| formula | space group | system | measured | theory | remark | result |
|---|---|---|---|---|---|---|
| InGa2SbAs2 | P3m1 | - | - | PET-OMAD-S (machine-learned potential) | - | cell volume per atom 26.5 A^3/atom |
| As5Ga3Sb2 | Cm | - | - | LDA | doubtful: the cells may differ in a second way, such as a distortion that only some of them made, so their differences needn't come from the stated change | cell volume per atom 23.9 A^3/atom |
| WSi2 (tungsten disilicide) | P6/mmm | - | - | rSCAN | doubtful | average band velocity magnitude at EF 7.712 10⁵ m/s |
| Ga3Al5As8 | P3m1 | P3m1 order with 12% unlike pairs | - | GGA-PBE | - | cell volume per atom 23.6 A^3/atom |
| gamma-indium monoselenide | - | -3% uniaxial strain along [0001] | - | r2SCAN+D4 | - | cell volume per atom 29.2 A^3/atom |
| δ′-niobium nitride | P63/mmc | started as P63/mmc (form 2) | NbN (phase not stated): formation enthalpy -236.4 kJ/mol (298.15 K) | MACE-MPA-0 (machine-learned potential) | - | E_form -1.11 eV atom⁻¹ |
| GaAlSb2 | Cm | - | - | r²SCAN | - | average DOS within approximately ±0.2 eV of the Fermi level 0.362 states/eV per atom; average band velocity magnitude at EF 9.756 10⁵ m/s |
| Cd3Li | Pm-3m | - | - | GGA-PBE | - | cell volume per atom 20.1 A^3/atom |
| Al4InN5 | R3m | - | - | SevenNet-0 (machine-learned potential) | - | bulk modulus 186 GPa |
| Ge3Si | P-4m2 | - | - | GFN1-xTB (tight binding) | - | bulk modulus 73 GPa |
| TiCoNi2Al2 | P3m1 | +2% biaxial strain in the (0001) plane | - | GGA-PBE | - | average DOS within approximately ±0.2 eV of the Fermi level 0.836 states/eV per atom; energy relative to the unstrained structure 10.37 meV per atom; mean in-plane stress (negative in compression) 6.653 GPa |
| AlB2-type magnesium diboride | - | - | band gap 0 eV (a metal, no gap) | r²SCAN | - | calculated band-gap energy 0.00 eV |
| C3GeSn4 | P3m1 | -3.6% biaxial strain in the (11-20) plane | - | rev-vdW-DF2 | - | lattice parameter a 3.641 Å; lattice constant c 12.31 Å; crystallographic density Dx 6.630 g cm⁻³; mean nearest-neighbour distance 2.219 Å; minimum distance from C to its nearest neighbors 2.163 Å; longest C–X distance (X = first-shell neighbor) 2.246 Å |
| C15 TaV2 | Fd-3m | +3.6% biaxial strain in the (001) plane | unstrained TaV2 (Fd-3m): volume 15.29 Å³/atom (diffraction) | revPBE | - | cell volume per atom 15.8 A^3/atom |
| Ge4Se3Te | Pm | - | - | r2SCAN+rVV10 | - | hole effective mass (harmonic mean over directions) 0.370 m_e |
| Cd5HgTe6 | C2/m | - | - | GGA-PBE | - | minimum distance from Te to its nearest neighbors 2.736 Å; longest Te–X distance (X = first-shell neighbor) 3.256 Å |